Simulation summary

crystal; symmetry; case; method; remark; result; observed
RhPt; Pm-3m; -; HSE06 hybrid DFT; -; calculated band gap 0.00 eV; -
BaZnO2; Cmcm; -; r2SCAN meta-GGA; -; "mean electronic relative permittivity 4.126; long-wavelength refractive index (mean over directions) 2.031"; -
Cu4As; I4/m; uniaxially strained by +2.4% along [110], zero transverse strain; r2SCAN meta-GGA; without LO-TO splitting; top optical phonon 196 cm⁻¹; -
Ni3C; R-3c; -; r2SCAN+rVV10; -; volume 9.5 Å³ per atom; -
In2SnSe4; C2/m; -; PET-OMAD-S (machine-learned potential); -; "shear modulus (Hill average) 20.04 GPa; Young's modulus (Hill average) 51.89 GPa; Poisson's ratio (Hill average) 0.295; longitudinal speed of sound in a polycrystal 3.406 km/s; transverse speed of sound in a polycrystal 1.837 km/s; elastic Debye temperature 204.7 K"; -
Ti2SSe3; C2/m; on the lattice of Hf2SSe3; rVV10; without LO-TO splitting; top optical phonon 281 cm⁻¹; -
Sn2AlNbO6; Pmm2; -; r2SCAN+rVV10; -; calculated band gap 1.29 eV; -
MgZn3Se2Te2; P3m1; -; GGA-PBEsol; -; elastic Debye temperature 219.9 K; -
Zr2B; R-3m; -; GGA-PBEsol; without LO-TO splitting; top optical phonon 768 cm⁻¹; -
Al4TiO8; C2/m; -; r2SCAN meta-GGA; -; energy of formation -3.29 eV per atom; -
BiInO3; R3c; -; r2SCAN meta-GGA; -; volume 14.5 Å³ per atom; BiInO3 (Pna21): volume = 13.99 Å³/atom (diffraction)
Na2Cu2ZrTe4; C2/m; -; BEEF-vdW; -; calculated band gap 0.00 eV; -
L12 ZrAl3; -; external pressure of 12 GPa; HISS; -; volume 15.5 Å³ per atom; ZrAl3 (I4/mmm) at ambient pressure: volume = 17.34 Å³/atom (diffraction)
KCdTlCl6; P312; -; DFT-LDA; doubtful: it relaxed to a cell whose proportions differ from the given one's by over 8%; energy of formation -1.31 eV per atom; -
rock-salt PbTe; Fm-3m; +3.6% uniaxial strain along [111]; DD-RSH-CAM; -; calculated smallest direct gap 0.993 eV; unstrained PbTe (rocksalt, Fm-3m): smallest direct gap = 0.32 eV (300 K)
Mg4Zn2S4TeSe; Cm; -; DFT-LDA; -; energy of formation -1.11 eV per atom; -